crystal & symmetry & system & functional & remark & result & observed \\
\hline
weberite calcium pyroantimonate & - & - & r2SCAN+U & - & atomic volume 12.7 Å^3/atom & Ca2Sb2O7 (Fd-3m): volume = 12.27 Å³/atom (diffraction) \\
rhombohedral Er$_2$Fe$_3$Al & R-3m, no. 166 & - & PBEsol & - & largest phonon-limited transport spin polarisation along any direction 0.00 %; magnitude of the mean phonon-limited current spin polarization 0.00 %; ρ$_{ph}$(300 K) along the most conductive axis 52.17 μΩ·cm & - \\
awaruite (FeNi$_3$) & - & - & r2SCAN & - & G 105 GPa; Young's modulus 270 GPa & - \\
La3Pt4 & R-3 & - & r2SCAN & - & atomic volume 23.3 Å^3/atom & - \\
monoclinic Ag$_2$CdSnSeS$_3$ & Cm, no. 8 & (001) facet & r2SCAN+rVV10 & - & surface energy per unit area 0.38 J m⁻² & - \\
orthorhombic NaAg$_3$O$_2$ & Ibam, no. 72 & (121) facet & r2SCAN & may be polar & surface energy per unit area 0.81 J m⁻² & - \\
trigonal Ba$_2$MgH$_6$ & P-3m1, no. 164 & - & r2SCAN with independent particles and HSE06's gap, at long wavelengths & - & static birefringence Δn (IPA) 0.023; n(0) (IPA) 2.05 & - \\
monoclinic Ca$_3$Ge$_2$P$_4$ & P2$_1$/c, no. 14 & - & Boltzmann equation in r2SCAN & - & coherence fraction κ$_C$/(κ$_P$ + κ$_C$) at 300 K from r2SCAN BTE calculations 6.97 %; ratio of the largest to the smallest principal lattice thermal conductivity at 300 K calculated with r2SCAN 1.39; lowest directional κ$_L$ at 300 K (r2SCAN) 3.99 W m-1 K-1; mean relative phonon linewidth at 300 K (r2SCAN) 1.1 %; orientation-averaged phonon thermal conductivity at 300 K from r²SCAN Boltzmann transport calculations 4.60 W m-1 K-1 & - \\
orthorhombic LaNi$_5$H$_7$ & Cmc2$_1$, no. 36 & - & r2SCAN & - & density 6.84 g/cm3; cohesive energy (E$_{coh}$) 3.60 eV atom⁻¹; Fermi-level density of states 0.362 per eV per atom & - \\
tetragonal ordered Sn$_{0.5}$Ge$_{0.5}$O$_2$ & I-4, no. 82 & - & r2SCAN+rVV10 & - & vertical energy gap from the conduction band edge to the next band up 4.99 eV; minimum VB1–VB2 splitting over states near the VBM 0.00 eV; minimum eigenvalue of the hole effective-mass tensor 7.08 mₑ; highest hole effective mass in any crystal direction 9.68 mₑ; magnitude of the exchange splitting of the valence band edge 0.00 eV; VB1–VB2 splitting at the VBM 0.21 eV & - \\
chromium aluminum carbide MAX phase & - & (0001) facet & r2SCAN & - & surface energy per unit area 2.44 J m⁻² & - \\
tetragonal HfNi$_2$ZnAl$_4$ & I4/mmm, no. 139 & (100) facet, spin polarisation off & r2SCAN & - & E$_{vac}$ − E$_F$ 4.42 eV & - \\
hexagonal Mg$_{14}$ZnBi & P-6m2, no. 187 & - & r2SCAN & - & magnetic moment 0.00 μB per atom & - \\
orthorhombic MoPd$_2$ & Immm, no. 71 & (110) facet & r2SCAN+rVV10 & - & surface energy per unit area 2.32 J m⁻² & - \\
chalcopyrite magnesium silicon arsenide & - & - & an optimally tuned hybrid (PBE-based) & - & tuned short-range exact-exchange mixing parameter 28.7 %; quadratic spread of the Wannier function used to tune the functional 3.28 Å² & - \\
cubic AgMn$_4$Se$_8$ & F-43m, no. 216 & temperature: 300, mass of: Ag, mass: 24.0 & Boltzmann equation in r2SCAN, with Ag's mass set to 24 & without scattering by electrons or spins; metallic, and in good metals electrons carry most of the heat; the lattice part leaves out scattering by electrons, so may be too high & b-axis lattice thermal conductivity at 300 K (BTE, r2SCAN) with the atomic mass of one element changed 3.51 W m-1 K-1; phonon thermal conductivity in the c direction at 300 K from the BTE with r2SCAN force constants and one element assigned a different mass 3.51 W m-1 K-1 & - \\
BaSr4O5 & C2/m & - & PBE0 & - & high-frequency relative permittivity 3.43; min. optical phonon freq. (Γ point) 79 cm^-1; maximum phonon frequency ω$_{max}$ at Γ (with NAC) 470 cm^-1 & - \\
rhombohedral LaMg$_2$Ni$_9$ & R-3m, no. 166 & (0001) facet & r2SCAN & - & surface energy per unit area 1.89 J m⁻² & - \\
orthorhombic Cu$_3$NbTe$_2$Se$_2$ & Cmm2, no. 35 & - & r2SCAN & - & K$_0$ 37 GPa & - \\
half-Heusler ThNiSn & - & - & r2SCAN & - & G 53 GPa; Young's modulus 136 GPa & - \\
tetragonal CuSbAs$_2$ & I-42d, no. 122 & - & r2SCAN & - & G 31 GPa; Young's modulus 81 GPa & - \\
BeGeAs2 & I-42d & temperature: 300, mass of: Be, mass: 65.4 & Boltzmann equation in r2SCAN, with Be's mass set to 65.4 & - & wave-like tunneling fraction of the lattice thermal conductivity at 300 K from the Boltzmann transport equation in r2SCAN with the mass of one element altered 1.00 %; 4-phonon to total scattering rate ratio τ$_{4ph}$⁻¹/τ$_{tot}$⁻¹ for heat-carrying modes with one element's mass rescaled (phonon BTE, r2SCAN, 300 K) 7.0 %; Λ$_{50}$ at 300 K (phonon BTE, r2SCAN, mass of one element changed) 120.1 nm; κ$_L$ along a at 300 K (BTE, r2SCAN, one element's mass modified) 37.43 W m-1 K-1; b-axis lattice thermal conductivity at 300 K (BTE, r2SCAN) with the atomic mass of one element changed 37.43 W m-1 K-1; phonon thermal conductivity in the c direction at 300 K from the BTE with r2SCAN force constants and one element assigned a different mass 37.05 W m-1 K-1 & - \\
tetragonal BiSc(PO$_4$)$_2$ & I-4m2, no. 119 & temperature: 300, grain: 20, mass of: Sc, mass: 88.9 & Boltzmann equation in r2SCAN, with Sc's mass set to 88.9 & - & κ$_l$,avg (T = 300 K, grain size 20 nm, BTE/r2SCAN, mass of one species altered) 2.03 W m-1 K-1 & - \\
rhombohedral aluminum sulfide & R-3c, no. 167 & - & PBEsol, with the gap widened to HSE06's & - & electronic dielectric constant with a scissor shift to the HSE06 band gap 6.4; static dielectric constant with the band gap corrected to the HSE06 value 13.7 & - \\